Simulation summary

Task: estimate the HSE12 result for Pt2NiPdO8 (P-1).
Answer: computed lowest direct band-gap energy E_dir 2.244 eV

Q: What does DFT (r2SCAN) give for monoclinic C10H16N4O4 (P21/c) (at 2 GPa)?
A: The computed lowest direct band-gap energy E_dir is 3.497 eV.

Q: What does hybrid DFT (HSE06) give for tetragonal Co2WSi3 (P-4m2) (+1.6% biaxial strain in the (001) plane, other dimensions held)?
A: The computed lowest direct band-gap energy E_dir is 0.977 eV, the strain energy per atom is 10.15 meV atom⁻¹ and the average in-plane stress (tensile positive) is 7.664 GPa.

Q: What does GAM give for Cs2CuSbCl6 (Fm-3m)?
A: The computed lowest direct band-gap energy E_dir is 1.849 eV.

Q: What does WC give for alpha-Ga2O3 (R-3c)?
A: The computed lowest direct band-gap energy E_dir is 2.908 eV.
When it is measured, the smallest direct gap is 5.32 eV (corundum).

Task: estimate the MS-B86bl result for triclinic C11H13ClN2O (P-1) (+1.5% uniaxial strain along [100]).
Answer: computed lowest direct band-gap energy E_dir 3.448 eV

Task: estimate the hybrid DFT (HSE06) result for rhombohedral PbHfS3 (R-3c).
Answer: computed lowest direct band-gap energy E_dir 2.165 eV and relative energy vs. the Pm-3m polymorph -147.8 meV atom⁻¹

Task: estimate the DFT-PBEsol result for a sheet of InSe (+1.6% uniaxial strain along a shortest lattice vector).
Answer: computed lowest direct band-gap energy E_dir 1.625 eV

Q: What does DFT (r2SCAN) give for rhombohedral Ag3AsSe3 (R3c) (-0.75% biaxial strain in the (0001) plane)?
A: The computed lowest direct band-gap energy E_dir is 1.406 eV.

Q: What does AK13 give for tetragonal CsNa2TaSe4 (I-42m)?
A: The computed lowest direct band-gap energy E_dir is 2.878 eV.

Task: estimate the B3PW91 result for monoclinic Ag2ZnSiS4 (Pc) (+1.5% uniaxial strain along [001]).
Answer: computed lowest direct band-gap energy E_dir 3.351 eV
As measured, unstrained Ag2ZnSiS4 (Pc) has an optical gap of 3.28 eV (at an unstated temperature, by diffuse reflectance spectroscopy).

Q: What does DD-r²SCANH give for LiCN (Cc) (at 0.5 GPa)?
A: The computed lowest direct band-gap energy E_dir is 9.582 eV.

Q: What does optPBE-vdW give for rhombohedral Cd7STe6 (R3m) (+0.5% biaxial strain in the (0001) plane)?
A: The computed lowest direct band-gap energy E_dir is 0.341 eV.

Q: What does hybrid DFT (HSE06) give for cubic K2MgPbI6 (Fm-3m)?
A: The computed lowest direct band-gap energy E_dir is 3.150 eV.

Task: estimate the r²SCANh result for TlGaO2 (Ima2).
Answer: computed lowest direct band-gap energy E_dir 3.490 eV

Task: estimate the evGW0@r²SCAN result for trigonal GeBi2Sb2S7 (P-3m1).
Answer: computed lowest direct band-gap energy E_dir 0.768 eV

Task: estimate the hybrid DFT (HSE06) result for trigonal ordered Ga0.5Sc0.5N (P-3m1).
Answer: computed lowest direct band-gap energy E_dir 3.116 eV

Q: What does DFT (LDA) give for monoclinic BaSiP2O8 (C2/m) (-2.4% biaxial strain in the (001) plane)?
A: The computed lowest direct band-gap energy E_dir is 5.453 eV.

Task: estimate the r²SCAN+rVV10 result for SnTe (Pnma) (+1.6% biaxial strain in the (100) plane).
Answer: computed lowest direct band-gap energy E_dir 0.801 eV
Measurements on unstrained SnTe (Fm-3m) find a band gap of 0.3 eV (0 K).

Q: What does B3PW91 give for triclinic C7H7NO3S (P-1)?
A: The computed lowest direct band-gap energy E_dir is 3.393 eV.

Q: What does DFT (r2SCAN) give for monoclinic Sc2In2P3F3 (C2) (+1.5% uniaxial strain along [010])?
A: The computed lowest direct band-gap energy E_dir is 0.892 eV.

Q: What does hybrid DFT (HSE06) give for orthorhombic Ag2GeSSe2 (Cmc21) (-1.2% biaxial strain in the (001) plane)?
A: The computed lowest direct band-gap energy E_dir is 1.349 eV, the strain energy per atom is 1.782 meV atom⁻¹ and the average in-plane stress (tensile positive) is -0.949 GPa.

Q: What does DFT (LDA) give for CaCd2S3 (C2/m)?
A: The computed lowest direct band-gap energy E_dir is 1.597 eV.

Task: estimate the AM05 result for tetragonal CsZn4P2As (P4/mmm) (remark: doubtful: the gap is so narrow that the bands may be crossed or inverted).
Answer: computed lowest direct band-gap energy E_dir 0.096 eV